DFT results

Crystal & Space group & Case & Theory & Remark & Volume [Å³/atom] & observed \\
\hline
H$_2$KLiS$_2$ & P-4m2 & - & DFT-PBEsol & - & 19.3 & - \\
Al$_5$As$_2$P$_2$Sb & R3m & - & DFT (LDA) & - & 22.7 & - \\
B20 CoSi & - & (001) biaxial strain, ε = -2% & DFT-PBEsol & - & 10.3 & - \\
Nb$_2$S$_5$ & I4/mmm & - & AM05 & - & 33.6 & - \\
PbCdTe2 & I4/mcm & at 3 GPa & SevenNet-0 (machine-learned potential) & - & 29.1 & - \\
ordered Sn$_{0.5}$Ge$_{0.5}$ & P3m1 & - & DFT-PBE & - & 24.1 & - \\
β-CrO$_4$P & Cmcm & (001) biaxial strain, ε = -1.5% & DFT-PBEsol & not the ground state & 10.1 & unstrained CrO4P (Imma): volume 11.74 Å³/atom (diffraction) \\
FeNi$_4$Pt$_2$ & R-3m & - & EAM (force field) & - & 11.9 & - \\
GaO$_3$Sc & P6$_3$/mmc & - & DFT-r2SCAN & - & 11.1 & - \\
BiClMnS$_2$ & C2/m & (001) biaxial strain, ε = +2% & SevenNet-0 (machine-learned potential) & - & 23.4 & unstrained BiClMnS2 (Pnma): volume 22.68 Å³/atom (diffraction) \\
Li$_2$NbO$_6$Ta & R-3 & under 4 GPa & DFT-PBE & - & 10.6 & - \\
Pd$_2$Pt & I4/mmm & -1% uniaxial deformation along [100] & EAM (force field) & - & 14.7 & - \\
AgLaLi & P-6m2 & - & vdW-DF & - & 26.1 & - \\
ordered HgS$_{0.8}$Se$_{0.2}$ & R3m & - & DFT-PBEsol & - & 26.2 & - \\
CsF$_6$RbSn & P3m1 & - & DFT (LDA) & - & 16.6 & - \\
Hf2ZrNbO8 & Amm2 & - & MACE-MPA-0 (machine-learned potential) & - & 11.3 & - \\